Simulation summary

Experiment gives bulk Sb2S3 (Pnma) a smallest direct gap of 1.72 eV (single crystal, direct, optical absorption). When a sheet of Sb2S3 [Pnma] (2 layers) is calculated with PBE+D3, the computed smallest direct gap is 1.355 eV.

We ran PET-OMat-S+D3(BJ) (machine-learned potential) on a Ga substitutional on Zn (Ga$_{\mathrm{Zn}}$) in ZnCdSeTe [No. 160] (1 in 7) and found that its substitution energy E$_{sub}$ is 0.65 eV.

When a neutral N interstitial in TaC [I4/mmm] (under -2% of biaxial strain in the (001) plane, 32-atom cell, from the pure elements) is calculated with GGA-PBE, the energy of formation is 4.66 eV.

When TiSiN$_2$O [No. 9] is calculated with GGA-PBE, the computed largest gap near E$_F$ is 2.472 eV and the computed energy of the lowest unoccupied state relative to the highest occupied state is 2.472 eV.

When a neutral W vacancy (6-fold site) in HfWN2 [P3] (36-atom cell, from the pure elements) is calculated with r2SCAN+rVV10 (remark: doubtful: it includes the strain energy of another functional's geometry), the energy of formation is 3.14 eV.

When a (100)-oriented surface of lithium carbide LiC [No. 71] (7.3 Å film) is calculated with HSE06@PBE, the E$_{vac}$ − E$_{CBM}$ is 2.05 eV.

We ran GGA-PBEsol on a neutral N interstitial (N$_{\mathrm{i}}$) in Zr$_3$HfCN$_3$ [No. 38] (32-atom cell) and found that its DOS within ~0.4 eV of E$_F$ is 0.259 states/eV per atom.

We ran HSE06+D3(BJ) on a P substitutional on Se (P$_{\mathrm{Se}}$) (next to 3 Ga) in indium gallium selenide InGaSe$_2$ [No. 186] (under -1.5% of biaxial strain in the (0001) plane, 6.25% P) (remark: doubtful) and found that its total spin magnetic moment of the cell is 0.500 μ_B and its maximum site-projected spin moment is 0.116 μ_B.

When Ag3Zn7 [P3m1] is calculated with PET-MAD-S 1.6 (machine-learned potential), the formation energy from the elements is -0.02 eV/atom.

We ran PBE+D3(BJ) on a sheet of HfSeTe [No. 156] (3 layers) and found that its cleavage energy E$_{cl}$ is 0.48 J/m2.

When the cesium potassium sulfide CsKS [No. 216] is calculated with RPBE, the formation energy from the elements is -1.17 eV/atom.

When WTiNb2O8 [Pm] is calculated with DFT-LDA (remark: doubtful: it includes the strain energy of another functional's geometry), the formation energy from the elements is -2.86 eV/atom.

When the (010) surface of lautite (CuAsS) [Pnma] (7.5 Å film) is calculated with r²SCAN, the work function is 5.18 eV.

Measurements on W (Im-3m) find a mean surface energy of 2.8 J/m² (crystal-vapor). We ran GGA-PBE on the (110) α-tungsten surface (4.5 Å film) and found that its surface energy per unit area is 3.11 J/m2.

When Si substituting for Ga (next to 6 Gd and 3 Mg) in MgGdGa [P-62m] (11.1% Si) is calculated with r²SCAN (remark: doubtful), the DOS within ~0.4 eV of E$_F$ is 0.341 states/eV per atom and the degree of spin polarisation around E$_F$ is 39.20 %.

When the (110) surface of Y2ScInN4 [P4mm] (11.9 Å film) is calculated with SCAN (remark: doubtful: it includes the strain energy of another functional's geometry), the surface energy per unit area is 1.01 J/m2.

We ran GGA-PBE on CuPdSn$_8$ intermetallic [No. 21] (remark: doubtful: it includes the strain energy of another functional's geometry) and found that its formation energy from the elements is -0.10 eV/atom.

We ran AM05 on a neutral C interstitial in fluorite-type Al2Cu [Fm-3m] (24-atom cell) and found that its DOS within ~0.4 eV of E$_F$ is 0.296 states/eV per atom.

We ran PBEsol+D3 on the (110) lithium metasilicate surface [No. 36] (9.3 Å film) and found that its computed smallest direct gap is 4.374 eV.

In experiments on undoped WMoS4 (alloy, P63/mmc), the band gap is 1.4 eV (photoluminescence at ambient conditions). When a Nb substitutional on W (Nb$_{\mathrm{W}}$) in tungsten molybdenum sulfide WMoS$_4$ [No. 164] (1 in 6) is calculated with r2SCAN+rVV10, the computed largest gap near E$_F$ is 0.436 eV and the computed energy of the lowest unoccupied state relative to the highest occupied state is 0.000 eV.

We ran DFT-LDA on a sheet of H$_2$MgO$_2$ and found that its E$_{vac}$ − E$_{CBM}$ is 0.30 eV.

When the (110) B3 titanium monocarbide surface (10.0 Å film) is calculated with GGA-PBE, the VBM depth below vacuum is 3.62 eV.

When a Sc substitutional on Mo (Sc$_{\mathrm{Mo}}$) in barium molybdenum oxide BaMoO$_3$ [No. 65] (under +2% of biaxial strain in the (110) plane (on the ordered crystal's own axes), 16.7% Sc) is calculated with GGA-PBEsol, the DOS within ~0.4 eV of E$_F$ is 0.339 states/eV per atom.

We ran revPBE on a (11$\bar{2}$0)-oriented surface of IrCuAl$_3$ intermetallic [No. 156] (4.2 Å film) and found that its work function is 4.34 eV.

We ran r²SCAN on a (010)-oriented surface of MgAl$_5$ intermetallic [No. 12] (8.8 Å film) and found that its surface energy per unit area is 0.97 J/m2.

When the (10$\bar{1}$1) GST124 surface [No. 166] (11.3 Å film) is calculated with r²SCAN, the work function is 4.92 eV.

We ran GGA-PBEsol on the (11-20) surface of NbGaC2 [P-3m1] (7.0 Å film) and found that its ⟨d$_{NN}$⟩ is 2.004 Å, its z$_{max}$ − z$_{min}$ of the slab's atomic positions is 5.380 Å and its shortest interatomic distance is 1.963 Å.

We ran DFT-LDA on a S substitutional on I (S$_{\mathrm{I}}$) in potassium tetrafluoroiodate [No. 69] (1 in 4) and found that its substitution energy E$_{sub}$ is 0.97 eV.

We ran DFT-LDA on a Ga substitutional on Zn (Ga$_{\mathrm{Zn}}$) in Zn$_4$SeS$_3$ [No. 215] (1 in 16) and found that its maximum site-projected spin moment is 0.185 μ_B.

When Cd$_4$TeS$_3$ [No. 221] is calculated with GGA-PBE, the DOS within ~0.4 eV of E$_F$ is 0.147 states/eV per atom.

We ran r2SCAN+rVV10 on a neutral O interstitial in β-Sn3N4 [P63/m] (28-atom cell, N-rich) (remark: doubtful: it includes the strain energy of another functional's geometry) and found that its energy of formation is 0.08 eV.

When a neutral Sr-on-K antisite in KSrNbPO6 [F-43m] (40-atom cell) is calculated with r²SCAN, the average outward relaxation of the first-neighbor shell around the defect is -0.035 Å and the maximum host-atom displacement Δr$_{max}$ is 0.035 Å.